[r²SCAN+rVV10] monoclinic MoTeS4 (P2/m, monoclinic), +2% biaxial strain in the (100) plane: distance from tellurium to the furthest atom in its first coordination sphere = 2.639 Å, relative change in the (100) interplanar spacing = -1.431 %
[HISS] NiTaO4 (I-4m2) (remark: doubtful: a missing or small moment may come from starting with too little spin, or none): cell volume per atom = 11.2 Å³/atom
[DFT (PBEsol)] InGaTe2 (P4/mmm), at 1.5 GPa: bulk resistivity at room temperature = 20.7 uOhm cm
[DFT (PBEsol)] Ga5Al2SbAs6 (R3m) (remark: without LO-TO splitting): top zone-centre optical mode = 368 cm^-1
[DFT-LDA] tetragonal CaCu2SiTe4 (I-42m, tetragonal): lowest Γ-point phonon frequency excluding acoustic modes (imaginary reported as negative) = 14.29 cm^-1
[PET-MAD-S 1.6 (machine-learned potential)] Rb2NaInICl3 (Pm): modulus of rigidity (Hill average) = 6.49 GPa, Hill-averaged Young's modulus = 16.83 GPa, maximum phonon frequency at Γ (simulation cell) = 187.3 cm^-1, Poisson's ratio (Hill) = 0.296, polycrystalline longitudinal elastic wave velocity vl = 2.649 km/s, shear sound speed (polycrystalline) = 1.426 km/s
[r2SCAN meta-GGA] tetragonal K2MnCl4Br2 (I4/mmm, tetragonal): lowest Γ-point phonon frequency excluding acoustic modes (imaginary reported as negative) = -27.17 cm^-1
[DFT (PBEsol)] monoclinic Co2CuAl2 intermetallic (Cm, monoclinic): magnetic moment per atom = 0.31 μ_B/atom
[mBEEF] Ga2AlN3 (I-4m2), -0.75% biaxial strain in the (110) plane: cell volume per atom = 10.9 Å³/atom
[r2SCAN meta-GGA] rhombohedral MgZn3Si2S8 (R-3m, rhombohedral): computed band gap = 1.08 eV
[r2SCAN meta-GGA] indium antimonide-IV (Cmcm, orthorhombic), +2.4% uniaxial strain along [001]: cell volume per atom = 29.1 Å³/atom; vs experimental value: unstrained InSb (F-43m): volume = 33.98 Å³/atom (diffraction)
[TPSSh] monoclinic Au2N2C2SO (Pm, monoclinic), +1% biaxial strain in the (001) plane: computed band gap = 2.69 eV
[DFT (PBEsol)] monoclinic barium strontium calcium sulfide Ba2SrCaS4 (P2/m, monoclinic) (remark: without LO-TO splitting): top zone-centre optical mode = 247 cm^-1
[r²SCAN+D4] rhombohedral zinc gallium oxide Zn2Ga2O5 (R3m, rhombohedral), -1.5% biaxial strain in the (10-10) plane: strain energy Es = 3.577 meV/atom, half-trace of the in-plane stress tensor (compression negative) = -3.531 GPa
[DFT (PBEsol)] rhombohedral calcium indium phosphide CaIn2P2 (R-3m, rhombohedral): c33 = 107.1 GPa, c44 = 32.75 GPa, Poisson's ratio (Hill) = 0.243, polycrystalline longitudinal elastic wave velocity vl = 4.872 km/s, shear sound speed (polycrystalline) = 2.840 km/s, ΘD (elastic) = 324.0 K
[r²SCAN+rVV10] orthorhombic In4AlP4Sb (Imm2, orthorhombic) (remark: doubtful): directional harmonic mean hole mass ⟨1/mh*⟩⁻¹ = 0.190 m_e
[r²SCAN+D3(BJ)] Sn3InO (Pm-3m): D(E) averaged from about 0.4 eV below to about 0.4 eV above EF = 0.351 states/eV per atom
[PET-OMAD-S (machine-learned potential)] rhombohedral dihafnium nitride (Hf2N) (R-3m, rhombohedral): cell volume per atom = 15.1 Å³/atom
[PET-MAD-S 1.6 (machine-learned potential)] monoclinic Fr2Ga2Sb2O (C2/m, monoclinic): bulk modulus = 28 GPa
[WC] orthorhombic CuPdAg4 intermetallic (Pmmm, orthorhombic) (remark: doubtful): D(E) averaged from about 0.2 eV below to about 0.2 eV above EF = 0.268 states/eV per atom
[BLYP] tetragonal Nb10FeCo intermetallic (I4/mmm, tetragonal): D(E) averaged from about 0.4 eV below to about 0.4 eV above EF = 1.115 states/eV per atom, spin polarization ratio near the Fermi energy = 4.06 %, highest spin magnetic moment among all atomic sites = 1.026 μ_B
[DFT (PBEsol)] cubic lanthanum aluminum carbide La3AlC (Pm-3m, cubic), on the lattice of La3AlO: D(E) averaged from about 0.2 eV below to about 0.2 eV above EF = 0.789 states/eV per atom
[r2SCAN meta-GGA] monoclinic Cu2CdSiS2Te2 (C2, monoclinic), +2% uniaxial strain along [001], other dimensions held (remark: without LO-TO splitting): top zone-centre optical mode = 452 cm^-1
[DD-r²SCANH] monoclinic Ba2CaSnSe2S2 (P2/m, monoclinic): computed band gap = 2.61 eV
[DFT (PBEsol)] tetragonal MgCd4SeS4 (I-4, tetragonal): average high-frequency dielectric constant = 6.003, mean long-wavelength refractive index = 2.450
[HISS] tetragonal cadmium orthosilicate (Cd2SiO4) (I4/mmm, tetragonal): lowest Γ-point phonon frequency excluding acoustic modes (imaginary reported as negative) = 103.0 cm^-1
[HISS] tetragonal LuRhAu2 intermetallic (P4/mmm, tetragonal), on the lattice of ScRhAu2: computed band gap = 0.00 eV
[revTPSS] ZrRuTe (F-43m), +0.8% uniaxial strain along [111]: strain energy Es = 0.663 meV/atom, uniaxial stress (tension positive) = 1.317 GPa
[r2SCAN meta-GGA] CuAu-ordered copper indium sulfide (P-4m2, tetragonal), +1.5% biaxial strain in the (110) plane: cell volume per atom = 21.4 Å³/atom; vs experimental value: unstrained CuInS2 (I-42d): volume = 21.20 Å³/atom (diffraction)
[DFT (PBEsol)] KSr4 (R-3m): cell volume per atom = 54.6 Å³/atom
[r2SCAN meta-GGA] rhombohedral Ga4SiGe3O14 (R-3m, rhombohedral): E_f = -1.87 eV atom⁻¹
[DFT (PBEsol)] TaIrCoAl (P4mm): E_f = -0.60 eV atom⁻¹